Simulation summary

When SnSi5 (#119) is calculated with LAK, the mean atomic volume is 23 Å^3/atom.
When ScAu2 (I4/mmm) is calculated with r2SCAN, the mean atomic volume is 18 Å^3/atom.
When half-Heusler ScNiSb (F-43m) is calculated with PBEsol, the mean atomic volume is 18 Å^3/atom.
We ran PET-OMAD-S (machine-learned potential) on half-Heusler ScPdSb (at 6 GPa) and found that its mean atomic volume is 20 Å^3/atom.
We ran r2SCAN on WC-type tantalum nitride (at 6 GPa) and found that its mean atomic volume is 11 Å^3/atom. In experiments on TaN (P-6m2) at ambient pressure, the volume is 10.78 Å³/atom (diffraction).
We ran MEAM (force field) on wurtzite AlN (P63mc) and found that its mean atomic volume is 10 Å^3/atom. Experimentally, it has a volume of 10.43 Å³/atom (diffraction).
When ZnO (F-43m) (+2.4% uniaxial strain along [110]) is calculated with PET-MAD-S 1.6 (machine-learned potential), the mean atomic volume is 12 Å^3/atom. Experiment gives unstrained ZnO (P63mc) a volume of 11.80 Å³/atom (diffraction).
When zinc-blende AlAs (F-43m) (-1% biaxial strain in the (111) plane) is calculated with PBEsol, the mean atomic volume is 23 Å^3/atom. Experiment gives unstrained AlAs (F-43m) a volume of 22.67 Å³/atom (diffraction).
When CsCl-type LaHg is calculated with PBE, the mean atomic volume is 30 Å^3/atom. In experiments on it, the volume is 28.85 Å³/atom (diffraction).
We ran PET-OMAD-S (machine-learned potential) on LiAlSi (#129) and found that its mean atomic volume is 17 Å^3/atom. In experiments on LiAlSi (F-43m), the volume is 17.38 Å³/atom (diffraction).
We ran RPBE on Al2BAs3 (#119) and found that its mean atomic volume is 21 Å^3/atom.
When L12 Ag3In is calculated with PBEsol+D3(BJ), the mean atomic volume is 17 Å^3/atom. In experiments on it, the volume is 17.79 Å³/atom (diffraction).
When rock salt barium sulfide (+0.75% biaxial strain in the (111) plane) is calculated with PBE, the mean atomic volume is 34 Å^3/atom. In experiments on unstrained BaS (Fm-3m), the volume is 32.58 Å³/atom (diffraction).
When ZrHfC2 (#123) is calculated with PBE, the mean atomic volume is 13 Å^3/atom.
We ran WC on PdTe2 (P-3m1) (+1.6% biaxial strain in the (0001) plane) and found that its mean atomic volume is 25 Å^3/atom. In experiments on unstrained PdTe2 (P-3m1), the volume is 23.90 Å³/atom (113 K, diffraction).
When Mg2SiGeO6 (#146) is calculated with BLYP+D3(BJ), the mean atomic volume is 9 Å^3/atom.
When TaZrC2 (#187) is calculated with r2SCAN, the mean atomic volume is 12 Å^3/atom.
When TiSi2C3 (#119) (+1% biaxial strain in the (001) plane) is calculated with PBEsol, the mean atomic volume is 11 Å^3/atom.
When B2 RhY (#221) is calculated with optB88-vdW, the mean atomic volume is 20 Å^3/atom. When it is measured, the volume is 19.77 Å³/atom (diffraction).
We ran r²SCAN+rVV10 on InBPSb (#160) (-1.5% biaxial strain in the (0001) plane) and found that its mean atomic volume is 21 Å^3/atom.
When boron nitride (BN) (#187) is calculated with rev-vdW-DF2, the mean atomic volume is 9 Å^3/atom. When BN (F-43m) is measured, the volume is 5.91 Å³/atom (diffraction).
When AuCu3-type LaPd3 is calculated with r2SCAN, the mean atomic volume is 19 Å^3/atom. In the lab, it shows a volume of 18.89 Å³/atom (diffraction).
When rock salt lithium chloride (#225) is calculated with r2SCAN (remark: doubtful), the mean atomic volume is 16 Å^3/atom. In the lab, it shows a volume of 17.00 Å³/atom (diffraction).
We ran r2SCAN on L12 PdCu3 (Pm-3m) (+1.6% biaxial strain in the (001) plane) and found that its mean atomic volume is 12 Å^3/atom. In experiments on unstrained PdCu3 (Pm-3m), the volume is 12.56 Å³/atom (diffraction).
When Sr2InTaO6 (#87) is calculated with MACE-MPA-0 (machine-learned potential), the mean atomic volume is 14 Å^3/atom. Experimentally, it has a volume of 13.68 Å³/atom (diffraction).
When CsCl-type SrCd is calculated with PBE, the mean atomic volume is 34 Å^3/atom. Measurements on it find a volume of 32.07 Å³/atom (diffraction).
We ran r²SCAN+rVV10 on zinc blende gallium arsenide (#216) (-4.5% biaxial strain in the (111) plane) and found that its mean atomic volume is 21 Å^3/atom. Experimentally, unstrained GaAs (F-43m) has a volume of 22.59 Å³/atom (diffraction).
When wurtzite MgO (P63mc) is calculated with PBEsol, the mean atomic volume is 12 Å^3/atom. When MgO (Fm-3m) is measured, the volume is 9.31 Å³/atom (296 K, diffraction).
We ran MACE-MPA-0 (machine-learned potential) on TiHfCN (#123) and found that its mean atomic volume is 11 Å^3/atom.
We ran PBEsol on cubic perovskite CsHgF3 (#221) (at 10 GPa) and found that its mean atomic volume is 17 Å^3/atom. Experimentally, CsHgF3 (Pm-3m) at ambient pressure has a volume of 19.09 Å³/atom (diffraction).
We ran AIREBO (force field) on cubic diamond (carbon) (+2% biaxial strain in the (001) plane) and found that its mean atomic volume is 6 Å^3/atom. When unstrained C (Fd-3m) is measured, the volume is 5.67 Å³/atom (293 K, diffraction).
When CsCl-type YIr is calculated with LDA, the mean atomic volume is 19 Å^3/atom. In the lab, YIr (Pm-3m) shows a volume of 19.65 Å³/atom (diffraction).